Calculated properties

VTaTiSi6 [No. 3], under biaxial strain of +1% in the (100) plane by DFT-r2SCAN => mean atomic volume 13.9 Å³/atom
ZrSi3O8 [No. 6] by DFT-PBEsol => mean atomic volume 14.0 Å³/atom
BiOBr [No. 62], under biaxial strain of +1.5% in the (001) plane by DFT-r2SCAN => mean atomic volume 22.9 Å³/atom [experiment: unstrained BiOBr (P4/nmm): volume = 20.64 Å³/atom (diffraction)]
RuTiO4 [No. 113], under biaxial strain of -1% in the (100) plane by DFT-PBEsol => mean atomic volume 10.3 Å³/atom